N12-SX predicts that C40H60N2O6 [P-1, #2] (external pressure of 1 GPa) has a theoretical bandgap of 1.72 eV. In experiments on C40H60N2O6 (P-1), the optical gap is 1.91 eV (film, optical absorption).
r2SCAN-L predicts that B4 Nb3 [Immm, #71] (under +4.5% shear between [010] and [100]) has a theoretical bandgap of 0.00 eV. Experimentally, unstrained B4 Nb3 (Immm) has a band gap of 0 eV (metallic, no gap).